First-principles data

In2Al2PAs3 (No. 160), +3.38% shear strain between [1-100] and [11-20] by r2SCAN → energy relative to the unstrained cell 3.621 meV/atom, shear stress 1.376 GPa
Ca4TeSI2 (No. 10), on the lattice of Ba4TeSI2 by PBEsol → density of states within about 0.2 eV of the Fermi level 0.653 states/eV per atom
MgCd2ZnS4 (No. 156) by PBEsol → hole mass (harmonic mean over directions) 0.477 m_e, shear modulus (Hill average) 19.66 GPa, Young's modulus (Hill average) 53.41 GPa, elastic constant C11 88.73 GPa, elastic constant C12 50.79 GPa
Ta2TiCo9 (No. 164), +3% biaxial strain in the (0001) plane by PBEsol → density of states within about 0.4 eV of the Fermi level 1.306 states/eV per atom, energy relative to the unstrained cell 33.53 meV/atom, mean in-plane stress, positive in tension 14.62 GPa
Na2O (sodium monoxide) (No. 136) by r2SCAN → mean lattice thermal conductivity at 300 K 7.760 W/(m K), lattice thermal conductivity across the c axis at 300 K 6.729 W/(m K), lattice thermal conductivity along the c axis at 300 K 9.822 W/(m K), mean lattice thermal conductivity at 300 K with a single isotope of each element 7.762 W/(m K)
HPbOI (No. 12) by optPBE-vdW → volume 22.8 Å³/atom; vs lab value: HPbOI (Pnma): volume 21.56 Å³/atom (diffraction)
Co2RhNi3Mg6 (No. 71), +2% biaxial strain in the (001) plane by r2SCAN → lowest optical phonon at the zone centre (negative if imaginary) 78.80 cm⁻¹
C16 RhZr2 by r2SCAN → volume 19.9 Å³/atom
MgIrCuGa (No. 216) by r2SCAN → lowest optical phonon at the zone centre (negative if imaginary) 114.5 cm⁻¹
GeSn2S6 (No. 148) by rVV10 → elastic constant C13 16.02 GPa, elastic constant C33 33.46 GPa, elastic constant C44 9.68 GPa, Poisson's ratio (Hill average) 0.263
MgHg4SeTe4 (Imm2), at 2 GPa by r2SCAN (remark: doubtful: the gap is so narrow that the bands may be crossed or inverted) → computed smallest direct gap 0.051 eV
CsZnP (No. 194) by r2SCAN → computed smallest direct gap 1.125 eV
GaAl3PBi3 (No. 8) by PBEsol → energy of formation 0.00 eV/atom
ordered Mg0.5Hg0.5I (No. 194) by PBEsol → energy of formation -0.85 eV/atom
TaNbPd3 (No. 63) by r2SCAN → volume 15.9 Å³/atom
Zr2AlC (No. 160) by r2SCAN → lowest optical phonon at the zone centre (negative if imaginary) 157.2 cm⁻¹
Al5P4Sb (R3m), -0.5% biaxial strain in the (0001) plane by HSEsol → computed smallest direct gap 1.370 eV
EuOH (No. 166) by r2SCAN → volume 13.6 Å³/atom
Li2SnO3 (lithium metastannate) (No. 65), -1.2% uniaxial strain along [100] by HSE06 → lattice constant a 4.097 Å, lattice constant b 9.565 Å, lattice constant c 3.138 Å, density 4.876 g/cm³, mean distance to the nearest neighbour 1.974 Å, shortest distance from O to its first shell of neighbours 1.937 Å; vs lab value: unstrained Li2SnO3 (β, C2/c): density 4.98 g/cm³ (single crystal, X-ray density, X-ray diffraction)
SiS2 (silicon(IV) sulfide) (No. 33), +0.75% biaxial strain in the (001) plane by r2SCAN → lowest optical phonon at the zone centre (negative if imaginary) 94.44 cm⁻¹
Cu2InSb2 (No. 164) by PBEsol → lowest optical phonon at the zone centre (negative if imaginary) 71.37 cm⁻¹, resistivity from phonons at 300 K (in the basal plane) 13.02 μΩ cm, resistivity from phonons at 300 K (along c) 18.89 μΩ cm, electron-phonon coupling constant λ 0.485, electrons' mean free path at 300 K 9.228 nm
Ge3C (No. 166), +2.4% biaxial strain in the (0001) plane by AM05 → density of states within about 0.2 eV of the Fermi level 0.068 states/eV per atom
W2SnS3Se3 (No. 8), +1.6% biaxial strain in the (001) plane by rVV10 (remark: without LO-TO splitting) → top optical phonon 357 cm-1
Hf2PdAg (No. 123), on the lattice of Lu2PdAg by PBEsol (remark: doubtful) → mean Fermi velocity 3.218 10⁵ m/s
BaPt2Cd2 (No. 139), at 3 GPa by r2SCAN → volume 23.0 Å³/atom
HfNbRuCu (No. 47) by PBEsol → volume 15.8 Å³/atom
CuGe2P3 (No. 44) by r2SCAN → elastic Debye temperature 449.5 K; vs lab value: CuGe2P3 (sphalerite, F-43m): Debye temperature 710 K (calorimetric, high-temperature limit, approximate, from heat capacity at 180-550 K, heat flow calorimetry)
TiIr2Au (P4/mmm) by r2SCAN+SOC → volume 14.9 Å³/atom
NaSr2AcTeSe3 (No. 6) by HSE06 → energy of formation -2.00 eV/atom
HfTeF2 (No. 160) by r2SCAN → energy of formation -2.63 eV/atom
YScTi (I4mm) by optB88-vdW → density of states within about 0.2 eV of the Fermi level 1.670 states/eV per atom, mean Fermi velocity 2.250 10⁵ m/s
TeAsCl (No. 186), -1.2% uniaxial strain along [1-100] by r2SCAN+D3(BJ) → energy relative to the unstrained cell 0.825 meV/atom, uniaxial stress, positive in tension -0.823 GPa